Calculations on Al3NPAs (No. 44) (uniaxial strain ∥ [010]: -1%) with LAK yield an average volume per atom of 17.3 Å³/atom.

With SOGGA11, we obtain for NbMo4Pt2Cu (No. 115) an average volume per atom of 15.4 Å³/atom.

Calculations on Sr2RuGa (R3m) (+1.5% biaxial strain in the (0001) plane) with PBEsol yield an average volume per atom of 32.4 Å³/atom.

With HSE06, we obtain for CaYCu4 (No. 216) an average volume per atom of 17.8 Å³/atom.

With HSE06+D3(BJ), we obtain for ordered SnSSe0.5Te0.5 (No. 156) (uniaxial strain ∥ [1-100]: -0.5%) an average volume per atom of 24.3 Å³/atom.

With r²SCAN+D3(BJ)-ATM, we obtain for NaO (P-6m2) an average volume per atom of 12.3 Å³/atom. As measured, NaO (P-62m) has a volume of 12.48 Å³/atom (diffraction).

Calculations on TlPS2Se2 (No. 5) with PBEsol yield an average volume per atom of 26.1 Å³/atom.

Calculations on RhIrCu6 (No. 123) with GAM yield an average volume per atom of 13.0 Å³/atom.

With r²SCAN+SOC, we obtain for HfTa3P2 (No. 107) an average volume per atom of 16.4 Å³/atom.

With PBEsol, we obtain for Ti3Mo2 (No. 166) ((0001) plane strained biaxially by +1%) an average volume per atom of 15.9 Å³/atom.

Calculations on AlGaTe3 (Cmc21) with HSE06+D3(BJ) yield an average volume per atom of 27.4 Å³/atom.

Calculations on MgZnO2 (R3m) (-0.5% biaxial strain in the (0001) plane) with PET-OMAD-S (machine-learned potential) yield an average volume per atom of 11.8 Å³/atom.

With SOGGA, we obtain for TiIrPt2 (No. 123) an average volume per atom of 14.4 Å³/atom.

Calculations on AlPS2Se2 (No. 5) with TM yield an average volume per atom of 23.6 Å³/atom.

Calculations on Pb2AlTaO6 (No. 225) with r²SCAN+rVV10 yield an average volume per atom of 12.0 Å³/atom.

Calculations on T′-La2CuO4 (No. 139) with HSE06 yield an average volume per atom of 14.3 Å³/atom. When La2CuO4 (Cmce) is measured, the volume is 13.63 Å³/atom (diffraction).

Calculations on Al4TiO8 (No. 12) with MACE-MPA-0 (machine-learned potential) yield an average volume per atom of 10.5 Å³/atom.

Calculations on Ca2PdO4 (No. 65) with r²SCAN+D3(BJ) yield an average volume per atom of 14.1 Å³/atom.

With PBEsol, we obtain for ordered CdS0.5Se0.5 (No. 122) an average volume per atom of 26.3 Å³/atom.

With SevenNet-l3i5 (machine-learned potential), we obtain for HfNi2B2 (No. 139) an average volume per atom of 10.4 Å³/atom.

Calculations on CdB2SiO6 (No. 148) with r²SCAN+rVV10 yield an average volume per atom of 9.0 Å³/atom.

With r²SCAN+rVV10, we obtain for Mo2RhNi (No. 47) an average volume per atom of 13.7 Å³/atom.

Calculations on Li5AgCu4 (No. 65) with HSE12 yield an average volume per atom of 14.4 Å³/atom.

Calculations on layered perovskite Rb2MgF4 (uniaxial strain ∥ [100]: +2%) with AM05 yield an average volume per atom of 16.7 Å³/atom.